Calculated properties

PbLaO2(NO3) [Cm] was studied in r2SCAN+rVV10, where its volume per atom equals 14.9 Å3/atom.
Within r²SCAN, Pd6Au5As [Immm] is found to have a volume per atom of 16.1 Å3/atom.
Within r²SCAN, SrIn3Ga [I4mm] is found to have a volume per atom of 26.9 Å3/atom.
K3AgHg2F9 [P-3m1] was studied in r²SCAN, where its volume per atom equals 17.7 Å3/atom.
Within r2SCAN+U, gamma-LiV2O5 is found to have a volume per atom of 11.6 Å3/atom. As measured, it has a volume of 11.66 Å³/atom (diffraction).
In7Bi5 [Cm] was studied in r2SCAN+rVV10, where its volume per atom equals 29.7 Å3/atom.
K3Mg2PuCl9 [P-3m1] was studied in r2SCAN+U, where its volume per atom equals 28.1 Å3/atom.
K2TlSc3F12 [R-3m] was studied in r²SCAN, where its volume per atom equals 17.9 Å3/atom.
BaLaSi [Pnma] was studied in r²SCAN, where its volume per atom equals 33.9 Å3/atom.
Within r²SCAN, KHg [P-1] is found to have a volume per atom of 37.4 Å3/atom. Measurements on it find a volume of 36.73 Å³/atom (diffraction).
Cr2CoNi [Pmmm] was studied in r²SCAN, where its volume per atom equals 11.7 Å3/atom.
lutetium oxycarbonate [Fmm2] was studied in r²SCAN, where its volume per atom equals 11.6 Å3/atom.